Calculated properties

Q: What does HSE06+D3 give for hexagonal GaBNAs in No. 187?
A: The volume is 16.7 Å3/atom.

Q: What does HSE06 hybrid DFT give for monoclinic InRb2CsBr4 in No. 10 (uniaxial strain ∥ [010]: +1.2%)?
A: The calculated smallest valence-to-conduction band gap at the same k-point is 4.118 eV.

Q: What does DFT (PBEsol) give for tetragonal CuY2Lu in No. 123 (lattice parameters set to LaY2Cu values)?
A: The electrical resistivity at 300 K is 61.2 μΩ-cm.

Q: What does GW (G0W0 from PBE) give for monoclinic WCa3O6 in No. 12?
A: The calculated bandgap energy is 4.86 eV.
When WCa3O6 (P21/c) is measured, the band gap is 3.6 eV (powder, diffuse reflectance).

Task: estimate the AM05 result for orthorhombic Au2Tl2Se3S in No. 38.
Answer: density of states N(E) averaged over approximately E_F ± 0.2 eV 0.082 states/eV per atom

Task: estimate the DFT (PBEsol) result for orthorhombic Au2MoTa in No. 47.
Answer: ν_VRH 0.344, aggregate compressional wave velocity V_P 4.438 km/s, transverse sound velocity v_t of the polycrystalline aggregate 2.162 km/s and θ_D^el 284.9 K

Q: What does HISS give for rhombohedral CrSiTe3 in No. 148 (uniaxial strain ∥ [1-100]: +1.6%)?
A: The calculated bandgap energy is 0.95 eV.
In the lab, unstrained CrSiTe3 (layered rhombohedral R-3) shows a band gap of 0.4 eV (single crystal, 300 K, UV-visible absorption).

Task: estimate the DFT (PBEsol) result for Cu3AsTe2Se2 in C2 (+1% uniaxial strain along [001]) (remark: without LO-TO splitting).
Answer: highest optical phonon frequency at Γ 220 cm^-1

Q: What does MACE-MPA-0 (machine-learned potential) give for hexagonal Ag2Rb2SeTe in No. 187?
A: The formation enthalpy is -0.68 eV/atom.

Task: estimate the r2SCAN meta-GGA result for monoclinic Co4LuY3 in No. 8.
Answer: lowest zone-center optical phonon frequency (negative if imaginary) 81.00 cm^-1

Task: estimate the SevenNet-l3i5 (machine-learned potential) result for orthorhombic SnGaBa2 in No. 38.
Answer: volume 38.6 Å3/atom

Task: estimate the SG4 result for rhombohedral La2AsTe in No. 166.
Answer: lowest zone-center optical phonon frequency (negative if imaginary) 104.4 cm^-1

Q: What does DFT (PBEsol) give for tetragonal RhVMo2 in No. 123 (lattice parameters set to Ta2VRh values)?
A: The in-plane ρλ product is 7.948 10⁻¹⁶ Ω m² and the ρλ along the c-axis is 9.009 10⁻¹⁶ Ω m².

Q: What does HISS give for tetragonal Co2Lu in No. 141?
A: The calculated bandgap energy is 0.00 eV.
In the lab, Co2Lu (Fd-3m) shows a band gap of 0 eV (a metal, no gap).

Task: estimate the PET-OMAD-S (machine-learned potential) result for tetragonal In3AgP2Se2 in No. 115.
Answer: lowest zone-center optical phonon frequency (negative if imaginary) 40.16 cm^-1, isotropic average of the lattice thermal conductivity tensor at room temperature 2.813 W m⁻¹ K⁻¹, lattice contribution to the thermal conductivity normal to the c axis at room temperature 3.304 W m⁻¹ K⁻¹, phonon thermal conductivity along the c-axis at room temperature 1.830 W m⁻¹ K⁻¹ and directionally averaged lattice thermal conductivity at room temperature without isotope scattering 2.826 W m⁻¹ K⁻¹

Task: estimate the r2SCAN meta-GGA result for cubic PtTiSi in No. 216.
Answer: lattice parameter along the a axis 5.868 angstrom, D_calc 8.911 g/cm³, average nearest-neighbor distance 2.541 angstrom and closest interatomic contact involving platinum 2.541 angstrom

Task: estimate the DFT (PBEsol) result for FePt2Zn in P4/mmm.
Answer: formation enthalpy -0.38 eV/atom

Task: estimate the GW (G0W0 from r2SCAN) result for In2Al3As2Sb3 in R3m (-3% biaxial strain in the (0001) plane).
Answer: calculated bandgap energy 1.24 eV

Task: estimate the vdW-DF-cx result for La3Ni2O6 in I4/mmm (remark: doubtful: it includes the strain energy of another functional's geometry).
Answer: formation enthalpy -2.70 eV/atom

Q: What does PBEsol+SOC give for ReO3-type WO3 (+2.4% equibiaxial strain in (111))?
A: The lowest zone-center optical phonon frequency (negative if imaginary) is -323.8 cm^-1.

Q: What does PBEsol+DMFT give for NbB4 in P63/mmc?
A: The maximum dynamically screened moment of a d shell in the paramagnetic state is 0.099 μ_B, the maximum instantaneous local moment of a d shell is 1.690 μ_B and the quasiparticle mass renormalisation is 1.062.

Q: What does PET-OMat-S+D3(BJ) (machine-learned potential) give for MgHg5Se4Te2 in P31m?
A: The lowest zone-center optical phonon frequency (negative if imaginary) is 14.09 cm^-1.

Task: estimate the DFT (PBEsol) result for monoclinic BiNbMg4N6 in No. 8 (remark: without LO-TO splitting).
Answer: highest optical phonon frequency at Γ 802 cm^-1

Q: What does WC give for Y2SnN in R-3m?
A: The density of states N(E) averaged over approximately E_F ± 0.2 eV is 0.282 states/eV per atom and the average Fermi velocity is 5.946 10⁵ m/s.

Q: What does WC give for CsCl-type AlNi (+4.5% shear, axes [110] and [001])?
A: The density of states N(E) averaged over approximately E_F ± 0.2 eV is 0.413 states/eV per atom and the average Fermi velocity is 7.058 10⁵ m/s.

Task: estimate the SevenNet-0 (machine-learned potential) result for trigonal AgLaSeS in No. 156.
Answer: incompressibility 49 GPa

Q: What does r2SCAN meta-GGA give for InGa3N4 in R3m (remark: without LO-TO splitting)?
A: The highest optical phonon frequency at Γ is 729 cm^-1.

Q: What does HISS give for tetragonal Pd2CoCr in No. 123 (remark: doubtful: it relaxed to a cell whose proportions differ from the given one's by over 8%)?
A: The calculated bandgap energy is 0.00 eV.

Task: estimate the LAK result for tetragonal SnInRh2 in No. 123 (remark: doubtful).
Answer: average Fermi velocity 5.221 10⁵ m/s

Task: estimate the PET-OMat-S (machine-learned potential) result for monoclinic Al6WTaTi4 in No. 12.
Answer: volume 16.1 Å3/atom

Task: estimate the HSE06 hybrid DFT result for zircon-type VScO4.
Answer: calculated smallest valence-to-conduction band gap at the same k-point 4.135 eV
When it is measured, the optical gap is 3.49 eV (77 K, lowest band of the luminescence excitation spectrum).

Task: estimate the SevenNet-l3i5 (machine-learned potential) result for tetragonal CuKO in No. 139 (remark: without LO-TO splitting).
Answer: highest optical phonon frequency at Γ 573 cm^-1